Computed values

Calculations on the (0001) surface plane of Ga (gallium) in R-3m (6.1 Å thick film) with PET-OMat-S (machine-learned potential) yield a specific surface energy of 0.40 J m-2. Measurements on Ga (Cmce) find a mean surface energy of 0.77 J/m² (293 K). Calculations on the CsNaAu2 (110) surface in P4/mmm (8.3 Å thick film) with SevenNet-l3i5 (machine-learned potential) yield a specific surface energy of 0.15 J m-2. With DFT-LDA, we obtain for Ti substituting for Zr in ZrV2 in I41/amd (under -1.2% of biaxial strain in the (001) plane, 1 in 8) (remark: doubtful: it includes the strain energy of another functional's geometry) a ΔE_sub of 0.15 eV. Calculations on neutral antisite Sb on the Te sublattice (site 1 of 5) in Bi2Sb2STe5 in P1 (30-site supercell, all Δμ = 0 relative to the elemental phases) with DFT (PBE) (remark: doubtful: it includes the strain energy of another functional's geometry) yield a formation energy of 0.46 eV. With DFT (PBEsol), we obtain for HfZrGe2O8 in I-4 an electron effective mass m* of 0.83 m_0. Calculations on Ga3Al3N2P4 in Cm with DFT-LDA yield a length of lattice vector a of 13.33 Å, a b-axis lattice constant of 3.602 Å, a unit-cell parameter c of 8.617 Å and a cell angle beta (conventional cell) of 106.2 deg. Calculations on a neutral Ta vacancy defect in TaWSe4 in P-6m2 (calculated in a cell of 24 atoms) with DFT-LDA yield a density of states N(E) averaged over approximately E_F ± 0.4 eV of 0.259 states/eV per atom. Calculations on a neutral H interstitial in AlGaN2 in P3m1 (calculated in a cell of 36 atoms) with DFT (PBE) yield a highest spin magnetic moment among all atomic sites of 0.190 μB. Calculations on LiZnPTe2Se2 in C2 with DFT (r2SCAN) yield a m_h* (harmonic average over directions) of 0.613 m_0. With HSE06@PBE, we obtain for the (001) surface of beta-TaNO in P21/c (7.6 Å film) an electron affinity χ of 4.48 eV. Calculations on the polar orthorhombic zirconium dioxide (100) surface (10.6 Å thick film) with HSE06@PBE yield a calculated minimum direct energy gap of 5.673 eV. In the lab, bulk ZrO2 (monoclinic, P21/c) shows a smallest direct gap of 5.3 eV (electron energy loss spectroscopy). With revPBE, we obtain for the (100) surface plane of HfO2 (hafnia) in P42/nmc (7.2 Å thick film) an IP of 5.66 eV. Calculations on the CoFe (001) surface in P2/c (8.0 Å thick film) with DFT (r2SCAN) (remark: doubtful: it includes the strain energy of another functional's geometry) yield a specific surface energy of 2.74 J m-2. With revPBE, we obtain for In6As2SbP3 in Cm (remark: doubtful: it includes the strain energy of another functional's geometry) an In3AsSb2–In3AsP2 mixing energy (Cmc21 endmembers as reference) of 27.67 meV per atom. With DFT (r2SCAN), we obtain for Hf6ZrTiN8 in Cm a density of states N(E) averaged over approximately E_F ± 0.4 eV of 0.261 states/eV per atom. Calculations on the GeSi2 (010) surface in Imma (11.7 Å layer with hydrogen surface passivation) with DFT (PBE) yield an electron affinity χ of 3.52 eV. Calculations on the (100) surface of orthorhombic MnP in Pnma (5.2 Å film) with DFT (PBE) yield a mean nearest-neighbor separation of 2.310 Å, a film thickness measured between the outermost atomic centers of 4.668 Å and a minimum interatomic distance of 2.309 Å. With revPBE, we obtain for Si5Ge3 in P-43m a volume of 22.0 Å³ per atom. With vdW-DF2, we obtain for Na substituting for Ba in tetragonal BaO2 in I4/mmm (1 in 8) (remark: doubtful: it includes the strain energy of another functional's geometry) a ΔE_sub of 3.90 eV. With DFT (r2SCAN), we obtain for the Fe3Sn (110) surface in Fm-3m (4.2 Å thick film) (remark: doubtful: it includes the strain energy of another functional's geometry) a specific surface energy of 1.28 J m-2. With MACE-MPA-0 (machine-learned potential), we obtain for Fe4Ni3 in C2/m a lowest zone-center optical phonon frequency (negative if imaginary) of 34.44 cm-1. Calculations on B4P3N in P63mc with DFT (PBEsol) yield a mass per unit volume of 3.109 g cm⁻³, a mean nearest-neighbor separation of 1.734 Å, a length of lattice vector a of 6.069 Å, a unit-cell parameter c of 5.030 Å, an average distance from N to its 4 nearest neighbors of 1.631 Å and an average distance from P to its 4 nearest neighbors of 1.957 Å. With MACE-MPA-0 (machine-learned potential), we obtain for NaLiTaNbO6 in R3 an isotropic shear modulus μ (Hill approximation) of 56.49 GPa, a Young's modulus (Voigt–Reuss–Hill average) of 142.2 GPa, an elastic stiffness constant C11 of 182.2 GPa, an elastic stiffness constant C12 of 49.30 GPa, an elastic stiffness constant C13 of 56.75 GPa and an elastic stiffness constant C33 of 195.1 GPa. Calculations on the ScInN2 (11-20) surface in P3m1 (3.5 Å thick film) with DFT (PBEsol) yield a specific surface energy of 1.42 J m-2. Calculations on a neutral Sn vacancy in Heusler TiFe2Sn in Fm-3m (32-atom cell, from the pure elements) with DFT (r2SCAN) (remark: doubtful: the cells may be in different spin or electronic states, so their differences needn't come from the stated change) yield a formation energy of 1.51 eV. Calculations on S substituting for I in LiI in P63mc (1 in 18) with PBE0 yield a calculated largest energy gap near the Fermi level of 4.038 eV, a calculated E_LUMO − E_HOMO of 2.037 eV, a total spin magnetic moment of the cell of 1 μB and a highest spin magnetic moment among all atomic sites of 0.478 μB. In experiments on LiI (P63mc), the optical gap is 6.12 eV (film, exciton spectrum). With DFT (r2SCAN), we obtain for the ε-dititanium nitride (001) surface in P42/mnm (7.6 Å thick film) a density of states N(E) averaged over approximately E_F ± 0.2 eV of 0.861 states/eV per atom. Calculations on neutral antisite Te on the Se sublattice in a sheet of MoSeTe (calculated in a cell of 36 atoms) with DFT (PBE) yield a thickness excluding van der Waals radii of 3.764 Å, an avg. 1NN radial relaxation around the defect (+ outward, − inward) of 0.025 Å and a greatest distance moved by any host atom of 0.093 Å. With DFT (PBEsol), we obtain for K2Sn2CTe in P3m1 a volume of 27.4 Å³ per atom. Calculations on Y2O3 (yttria) in Pbcn with PET-MAD-S 1.6 (machine-learned potential) yield a volume of 14.1 Å³ per atom. As measured, Y2O3 (Ia-3) has a volume of 15.07 Å³/atom (298 K, diffraction). With WC, we obtain for a sheet of 3R-MoSe2 in R3m (3 layers) (remark: doubtful) an IP of 4.87 eV. Calculations on In7As2Sb5 in R3m with PET-OMat-S (machine-learned potential) yield an enthalpy of formation of -0.13 eV atom⁻¹.